Simulation summary

Formula	Space group	Case	Method	Remark	Result	lab value
tetragonal AlRu$_{2}$Ti	P4/mmm	-	DFT-PBEsol	-	frequency of the lowest Γ-point optical mode (negative values denote imaginary frequencies) 158.3 cm^-1	-
Sn2SiC	P-6m2	-	rev-vdW-DF2	-	DOS within ~0.2 eV of E$_{F}$ 0.651 states/eV per atom; mean Fermi velocity ⟨v$_{F}$⟩ 5.300 10⁵ m/s	-
rhombohedral CHfSiW	R3m	-1.6% biaxial strain in the (0001) plane	DFT-PBEsol	-	cell volume per atom 14 Å^3/atom	-
tetragonal FFeO$_{3}$Sr$_{2}$	P4/nmm	spins ferromagnetic	WC	-	calculated E$_{gap}$ 0.0 eV	-
ilmenite-type MnO$_{3}$Sn	R$\bar{3}$	-	PET-OMat-S (machine-learned potential)	-	cell volume per atom 13 Å^3/atom	volume 12.02 Å³/atom (diffraction)
rhombohedral ordered Mg$_{0.5}$Cd$_{0.5}$SnO$_{3}$	R3	+0.75% biaxial strain in the (10-10) plane	HSE06@PBE	-	calculated E$_{gap}$ 3.3 eV	-
trigonal Al$_{4}$GaInSb$_{6}$	P3m1	+1.6% biaxial strain in the (0001) plane	PET-OMat-S (machine-learned potential)	-	E(ε) − E(0) 4.728 meV/atom; ⟨σ$_{∥}$⟩ (tension positive) 1.488 GPa	-
SSeW	-	ultrathin sheet, -1.5% biaxial strain in its plane	MS2	doubtful	electron affinity 4.0 eV	-
cubic H$_{2}$Ti	Fm$\bar{3}$m	on the lattice of ZrH2	DFT-PBEsol	-	average distance from each atom to its closest neighbor 2.063 angstrom; mean distance d$_{avg}$ of the 8 nearest atoms from the Ti site 2.063 angstrom	-
orthorhombic Ga$_{2}$HfMo$_{2}$Sc	Amm2	+3% uniaxial strain along [010]	DFT-PBEsol	doubtful: the average over energy may be far from the value at the Fermi level itself, and can even change the other way	DOS within ~0.4 eV of E$_{F}$ 0.723 states/eV per atom	-
orthorhombic BCoFe	Ima2	+1.5% biaxial strain in the (001) plane, other dimensions held	DFT (LDA)	-	net magnetic moment μ 0.9 μ_B/atom	-
trigonal Te	P3$_{1}$21	-2% biaxial strain in the (0001) plane	r2SCAN+D4	-	cell volume per atom 34 Å^3/atom	unstrained Te (P3121): volume 33.99 Å³/atom (diffraction)
FeZn13	C2/m	-	AM05	-	calculated E$_{gap}$ 0.0 eV	-
CdAs2O6	P-31m	-	DFT-PBE	-	Hill-averaged shear modulus G$_{H}$ 58.59 GPa; VRH Young's modulus 152.7 GPa; elastic stiffness coefficient c$_{11}$ 297.8 GPa; elastic stiffness coefficient c$_{12}$ 127.5 GPa; elastic stiffness coefficient c$_{13}$ 62.84 GPa	-
SbScSe$_{2}$Te	-	ultrathin sheet	optB86b-vdW	doubtful	ionization energy 6.2 eV	-
PtHgSeTe	P4/mmm	on the lattice of PtPbSeTe	DFT-r2SCAN	-	calculated E$_{gap}$ 0.0 eV	-
tetragonal ordered Hf$_{0.5}$Ti$_{0.5}$C	P4/mmm	-	DFT-PBE	-	compression modulus 240 GPa	-
Mg2CdZn3O6	Cm	+0.5% biaxial strain in the (001) plane	DFT-PBEsol	-	electron effective mass 0.18 m_e	-
BaSi	Cmcm	at 1.5 GPa	SevenNet-l3i5 (machine-learned potential)	-	frequency of the lowest Γ-point optical mode (negative values denote imaginary frequencies) 62.25 cm^-1	-
TiSiC2	P63mc	on the lattice of HfSiC2	DFT-PBEsol	-	calculated E$_{gap}$ 1.1 eV	-
orthorhombic Ge$_{8}$Mo$_{2}$NbW	Pmmm	-1% uniaxial strain along [100]	DFT-PBEsol	-	longest Mo bond length in the first coordination shell 2.776 angstrom; average strain perpendicular to the loading direction 0.295 %	-
monoclinic Cd$_{5}$S$_{5}$SeZn	P2	-	GLLB-SC	-	electron effective mass 0.16 m_e	-
rhombohedral ordered Cd$_{0.625}$Zn$_{0.375}$S$_{0.125}$Se$_{0.875}$	R3m	-	vdW-DF-cx	-	calculated E$_{g}$ (direct) 0.761 eV	-
tetragonal Ge$_{2}$MgO$_{6}$Sn$_{3}$	P4mm	-	DFT-r2SCAN	doubtful: it includes the strain energy of another functional's geometry	formation energy per atom -1.5 eV/atom	-
Mo2SSe3	P-6m2	-1.5% biaxial strain in the (0001) plane, other dimensions held	MACE-MPA-0+D3(BJ) (machine-learned potential)	-	E(ε) − E(0) 7.301 meV/atom; ⟨σ$_{∥}$⟩ (tension positive) -4.136 GPa	-
2H-Se$_{2}$W	P6$_{3}$/mmc	-1.5% biaxial strain in the (0001) plane	PBE0@PBE	-	calculated E$_{g}$ (direct) 3.013 eV	unstrained Se2W (P63/mmc): smallest direct gap 1.62 eV (300 K, piezoreflectance)
normal spinel Mg$_{2}$O$_{4}$Ti	-	on the lattice of Fe2TiO4	DFT-PBEsol	-	Poisson's ratio (Hill) 0.277; polycrystalline longitudinal sound velocity 8.584 km/s; aggregate shear-wave velocity V$_{S}$ 4.767 km/s; Debye temperature derived from elastic moduli 720.5 K	unstrained Mg2O4Ti (spinel, Fd-3m): longitudinal speed of sound 8.48 km/s (polycrystal), transverse speed of sound 4.67 km/s (polycrystal)
tetragonal CsReSe$_{4}$	I4$_{1}$/amd	-	DFT-PBE	-	formation energy per atom -0.4 eV/atom	-
1T-NbTe$_{2}$	P$\bar{3}$m1	-	optB86b-vdW	without LO-TO splitting	maximum zone-center phonon frequency (no LO-TO splitting) 256 cm^-1	NbTe2 (monoclinic distorted 1T, C2/m): highest zone-centre phonon 254.1 cm⁻¹ (Raman spectroscopy)
WTiSe3Te	-	sheet, +1.5% biaxial strain in its plane	DFT-r2SCAN	-	DOS within ~0.2 eV of E$_{F}$ 0.451 states/eV per atom	-
VWS2Se2	P3m1	on the lattice of TaWS2Se2	DFT (LDA)	-	net magnetic moment μ 0.1 μ_B/atom	-
rhombohedral ordered Cd$_{0.5}$Zn$_{0.5}$SnO$_{3}$	R3	-	MACE-MPA-0 (machine-learned potential)	-	cell volume per atom 13 Å^3/atom	-